First-principles data

Crystal & Space group & Case & Method & Remark & Result & experimental value \\
\hline
monoclinic Fe$_2$RuOsP$_8$ & C2/m, #12 & - & PBEsol & without LO-TO splitting & top zone-centre optical mode 507 cm^-1 & - \\
Rb2H2S & C2/c & - & r2SCAN & without LO-TO splitting & top zone-centre optical mode 4255 cm^-1 & - \\
wurtzite cadmium(II) selenide & - & -2.25% [11$\bar{2}$0] uniaxial strain, lateral dimensions fixed & MACE-MPA-0 (machine-learned potential) & - & elastic strain energy 2.798 meV atom⁻¹; axial stress under uniaxial loading (tensile positive) -1.329 GPa & - \\
hexagonal SnCuSc & P6$_3$mc, #186 & - & r2SCAN & - & DOS within ~0.2 eV of E$_F$ 0.171 states/eV per atom; Drude ħω_p (rms average over x, y and z) 1.998 eV; ab-plane unscreened plasma frequency 2.223 eV; free-carrier plasma energy in the c direction 1.448 eV; direction-averaged ρλ 59.85 10⁻¹⁶ Ω m²; product of resistivity and electron mean free path in the ab plane 49.67 10⁻¹⁶ Ω m² & - \\
orthorhombic HfZn$_2$O$_4$ & Imma, #74 & - & HISS & - & theoretical band-gap energy 4.91 eV & - \\
SnB2TiS6 & R-3 & - & PBEsol & - & volume 19.5 Å3/atom & - \\
monoclinic MoW$_2$Ta$_3$ & P2/m, #10 & - & PET-OMat-S (machine-learned potential) & - & Voigt–Reuss–Hill shear modulus 71.65 GPa; isotropic Young's modulus in the Voigt–Reuss–Hill (VRH) scheme 194.7 GPa; VRH Poisson's ratio 0.359; aggregate compressional wave velocity V$_P$ 4.458 km/s; speed of sound (shear waves, polycrystal) 2.093 km/s; θ$_D$ from elastic constants 272.6 K & - \\
trigonal Mg$_2$Li$_2$Sr$_3$P$_4$ & P$\bar{3}$m1, #164 & - & PET-OMAD-S (machine-learned potential) & - & elastic modulus C$_{44}$ 41.60 GPa; VRH Poisson's ratio 0.194; aggregate compressional wave velocity V$_P$ 5.635 km/s; speed of sound (shear waves, polycrystal) 3.471 km/s; θ$_D$ from elastic constants 406.6 K & - \\
rhombohedral Rb$_2$CsSbF$_6$ & R3, #146 & - & PBEsol+D3 & - & CBM effective mass 2.48 m_0 & - \\
Zn2Hg2Se3Te & P3m1 & - & LDA & - & formation energy -0.36 eV per atom & - \\
Cd2SiO4 & C2/m & - & PBEsol & without LO-TO splitting & top zone-centre optical mode 766 cm^-1 & - \\
ScCu4In & F-43m & - & HSE06 & - & volume 14.8 Å3/atom & - \\
orthorhombic AlIrTa & Imma, #74 & - & PBEsol & - & volume 15.1 Å3/atom & - \\
trigonal Sn$_3$ZrS$_6$Te$_2$ & P3m1, #156 & - & r2SCAN+D3(BJ) & - & minimum optical phonon frequency ω$_{min}$ at the Γ point (imaginary modes negative) 16.16 cm^-1 & - \\
monoclinic Pb$_5$S$_3$Te$_2$ & C2/m, #12 & - & HISS+SOC & - & theoretical direct band gap 0.392 eV & - \\
tetragonal barium dioxide & I4/mmm, #139 & -3% [100] uniaxial strain, lateral dimensions fixed & r2SCAN & - & average nearest-neighbor distance ⟨d$_{NN}$⟩ 1.889 angstrom; shortest O–neighbor distance in the first coordination shell 1.491 angstrom; d$_{max}$ from O to its first coordination shell 1.491 angstrom & - \\
orthorhombic SnMoTi$_2$ & Ama2, #40 & - & AM05 & doubtful: it includes the strain energy of another functional's geometry & formation energy -0.29 eV per atom & - \\
orthorhombic RuTa$_2$ & Fmmm, #69 & - & HSE06 & - & theoretical band-gap energy 0.00 eV & - \\
4H-Ag & P63/mmc & -1.2% uniaxial strain along [11-20] & HISS & - & minimum optical phonon frequency ω$_{min}$ at the Γ point (imaginary modes negative) 42.67 cm^-1 & - \\
tetragonal Na$_3$KS$_2$ & P$\bar{4}$m2, #115 & - & HSE06 & doubtful & orientationally averaged effective hole mass (harmonic average) 4.155 m_0 & - \\
Al4Si & I4/m & - & r2SCAN & - & c-axis resistivity–mean free path product 5.288 10⁻¹⁶ Ω m² & - \\
CaAu2Al & R-3m & - & HSE06 & - & theoretical band-gap energy 0.00 eV & - \\
monoclinic IrAlLi$_2$O$_4$ & P2/m, #10 & - & revM11 & - & theoretical direct band gap 9.816 eV & - \\
tetragonal ScSr$_2$SbO$_6$ & I4/m, #87 & - & DD-r2SCANH & - & theoretical direct band gap 6.891 eV & - \\
cubic Hf$_3$MgN$_4$ & Pm$\bar{3}$m, #221 & - & PET-OMAD-S (machine-learned potential) & without LO-TO splitting & top zone-centre optical mode 536 cm^-1 & - \\
monoclinic Ge$_3$S$_5$Se & Cm, #8 & ε$_{biax}$ = +3% in the (001) plane, all other strains zero & r2SCAN+rVV10 & - & average nearest-neighbor distance ⟨d$_{NN}$⟩ 2.410 angstrom; shortest Se–neighbor distance in the first coordination shell 2.526 angstrom; d$_{max}$ from Se to its first coordination shell 2.545 angstrom & - \\
rhombohedral ThOHCl & R$\bar{3}$m, #166 & - & rVV10 & - & elastic modulus C$_{13}$ 15.98 GPa; elastic modulus C$_{33}$ 47.99 GPa; elastic modulus C$_{44}$ 13.27 GPa; VRH Poisson's ratio 0.247 & - \\
rock-salt YN & Fm-3m & +2.4% shear strain between [001] and [110] & r2SCAN & - & theoretical direct band gap 0.930 eV & unstrained YN (Fm-3m): smallest direct gap 1.45 eV (powder, optical absorption edge) \\
tetragonal Mg$_4$Ca$_2$Eu$_3$Ba$_3$ & I4/mmm, #139 & - & MACE-MPA-0 (machine-learned potential) & not the ground state & Voigt–Reuss–Hill shear modulus 9.33 GPa; isotropic Young's modulus in the Voigt–Reuss–Hill (VRH) scheme 23.36 GPa; highest zone-center phonon frequency of the computed cell 151.5 cm^-1; energy of mixing ΔE$_{mix}$ (reference states: Ba$_3$CaMg$_2$ and Eu$_3$CaMg$_2$, both in space group P4/mmm) 21.26 meV atom⁻¹; VRH Poisson's ratio 0.252; aggregate compressional wave velocity V$_P$ 2.812 km/s & - \\
RbCd4P2As & R-3m & +1% biaxial strain in the (0001) plane & PBEsol & - & elastic strain energy 1.661 meV atom⁻¹; average in-plane stress (σ$_{xx}$ + σ$_{yy}$)/2 (tensile > 0) 1.024 GPa & - \\
cubic GaZnMg$_6$ & Pm$\bar{3}$, #200 & - & PBEsol & without LO-TO splitting & top zone-centre optical mode 390 cm^-1 & - \\
Lu4NO3 & Pm-3m & on the lattice of Sc4NO3 & HSE06 & - & DOS within ~0.2 eV of E$_F$ 0.179 states/eV per atom & - \\